PET-OMat-S (machine-learned potential) run on Fe3Co4Si (space group P4/mmm, tetragonal) finished: enthalpy of formation = -0.21 eV per atom
PET-OMAD-S (machine-learned potential) run on CdGa4P4S (space group R3m, rhombohedral) finished: VRH shear modulus G = 38.33 GPa, polycrystalline Young's modulus (Hill) = 98.14 GPa, elastic stiffness constant C11 = 131.1 GPa, elastic stiffness constant C12 = 47.22 GPa, elastic stiffness constant C13 = 40.59 GPa, elastic stiffness constant C33 = 151.0 GPa
HSE06 run on rhombohedral bismuth (space group R-3m, rhombohedral), +1.5% shear strain between [1-100] and [11-20] finished: calculated E_gap = 0.00 eV; vs expt.: unstrained Bi (R-3m): smallest direct gap = 0.01 eV (semimetal, gap at L point, approximate)
HSE06 run on PuZn2 (space group P6/mmm, hexagonal) finished: V/N = 19.6 Å3/atom; vs expt.: PuZn2 (Fd-3m): volume = 19.47 Å³/atom (diffraction)
rev-vdW-DF2 run on ordered Ga0.75Al0.25Se0.625S0.375 (space group P3m1, trigonal), +3% biaxial strain in the (0001) plane finished: calculated Eg^dir = 0.566 eV
HSE06 run on Si2GeC3 (space group Cm, monoclinic) finished: calculated E_gap = 2.54 eV
r²SCAN run on Sr2Zn2As3 (space group C2/m, monoclinic), -3.6% biaxial strain in the (001) plane finished: strain energy = 24.57 meV/atom, average of the two in-plane principal stresses (tension taken as positive) = -4.663 GPa
MACE-MPA-0 (machine-learned potential) run on Sr3Ta2O8 (space group R-3m, rhombohedral), -1% uniaxial strain along [1-100] (remark: doubtful: the cells may differ in a second way, such as a distortion that only some of them made, so their differences needn't come from the stated change) finished: strain energy = -1.086 meV/atom, tension-positive uniaxial stress = -1.257 GPa
r²SCAN run on MoSi7C8 (space group P3m1) finished: average DOS within approximately ±0.4 eV of the Fermi level = 0.114 states/eV per atom
MACE-MPA-0 (machine-learned potential) run on barium tetragermanate (BaGe4O9) (space group P321, trigonal), -1.6% biaxial strain in the (11-20) plane finished: V/N = 13.6 Å3/atom; vs expt.: unstrained BaGe4O9 (P3): volume = 13.17 Å³/atom (diffraction)
HSE06+D3 run on C2I4 (space group P21/c, monoclinic), at 2 GPa finished: calculated Eg^dir = 3.399 eV, reciprocal of the direction-averaged inverse hole effective mass = 1.773 m0
r²SCAN run on Hg3BiI3 (space group Pm, monoclinic), -3% uniaxial strain along [010] finished: strain energy = 1.840 meV/atom, tension-positive uniaxial stress = -0.464 GPa
MACE-MPA-0 (machine-learned potential) run on PbZnOTe (space group P63mc, hexagonal) finished: VRH shear modulus G = 15.16 GPa, polycrystalline Young's modulus (Hill) = 40.52 GPa, elastic stiffness constant C11 = 76.72 GPa, elastic stiffness constant C12 = 42.83 GPa, elastic stiffness constant C13 = 25.00 GPa, elastic stiffness constant C33 = 49.42 GPa
r²SCAN run on ordered In0.4Ga0.6P0.8As0.2 (space group R3m, rhombohedral) finished: enthalpy of formation = -0.40 eV per atom
GGA-PBEsol run on ZnHfO3 (space group Amm2, orthorhombic) finished: V/N = 16.8 Å3/atom
LDA run on C6H7N3OS (space group P21/c, monoclinic) finished: V/N = 9.6 Å3/atom; vs expt.: volume = 10.88 Å³/atom (293 K, diffraction)
HSE06 run on Li3AgI4 (space group Amm2, orthorhombic) finished: calculated Eg^dir = 3.957 eV, reciprocal of the direction-averaged inverse hole effective mass = 0.823 m0
r²SCAN run on nickel carbide (Ni3C) (space group P6322, hexagonal), +1.5% biaxial strain in the (10-10) plane finished: average DOS within approximately ±0.2 eV of the Fermi level = 0.619 states/eV per atom, strain energy = 3.847 meV/atom, average of the two in-plane principal stresses (tension taken as positive) = 4.226 GPa
GGA-PBEsol run on Cs2RbAsF6 (space group Fm-3m), +1.2% biaxial strain in the (110) plane finished: strain energy = 0.733 meV/atom, average of the two in-plane principal stresses (tension taken as positive) = 0.466 GPa
HSE06 run on Ag2CuAu2 (space group I4mm, tetragonal), on the lattice of Ag2CuIn2 finished: average DOS within approximately ±0.2 eV of the Fermi level = 0.265 states/eV per atom
LDA run on fcc argon (space group Fm-3m, cubic), at 3 GPa (remark: doubtful) finished: reciprocal of the direction-averaged inverse hole effective mass = 1.582 m0
DD-PBE0 run on KMgCuO2 (space group P2/c, monoclinic) finished: calculated Eg^dir = 3.781 eV
HSE06 run on anticotunnite magnesium germanide, +0.8% biaxial strain in the (001) plane finished: calculated E_gap = 0.00 eV; vs expt.: unstrained Mg2Ge (antifluorite, Fm-3m): band gap = 0.54 eV (298 K, indirect)
PET-OMAD-S (machine-learned potential) run on InGa5P2As4 (space group Pm, monoclinic) finished: V/N = 22.7 Å3/atom
MACE-MPA-0 (machine-learned potential) run on MnFePt4Ga2 (space group P4/mmm, tetragonal) finished: frequency of the lowest Γ-point optical mode (negative values denote imaginary frequencies) = 55.88 cm-1
r2SCAN+D3(BJ) run on C2H6N10O2 (space group P-1, triclinic), at 2 GPa finished: calculated E_gap = 3.37 eV
TM run on TaNb2Si2 (space group P4/mbm, tetragonal), +0.8% biaxial strain in the (110) plane finished: calculated E_gap = 0.00 eV
optB88-vdW+U run on PbNi2Br6 (space group P-31m, trigonal) finished: magnetic moment = 0.44 Bohr magnetons per atom
MACE-MPA-0 (machine-learned potential) run on Ni3AgPb2Bi (space group Cm, monoclinic) finished: V/N = 19.6 Å3/atom
r²SCAN run on InBPSb (space group P3m1, trigonal), -3.6% uniaxial strain along [1-100] finished: unit cell dimension a = 3.809 Å, length of lattice vector c = 6.650 Å, density = 5.407 g cm⁻³, average distance from each atom to its closest neighbor = 2.187 Å, shortest Sb–X distance (X in the first shell) = 2.322 Å, d_max from Sb to its first coordination shell = 2.371 Å
WC run on CoCuP (space group F-43m, cubic), on the lattice of CoCuAs finished: magnetic moment = 0.00 Bohr magnetons per atom
PBEsol+SOC run on UIr2Si2 (space group P4/nmm) (remark: not the ground state) finished: average DOS within approximately ±0.2 eV of the Fermi level = 1.294 states/eV per atom, maximum site-projected spin moment = 0.774 μ_B, largest orbital moment magnitude on any atom = 1.292 μ_B; vs expt.: ordered moment = 0.1 μB (for U, neutron diffraction)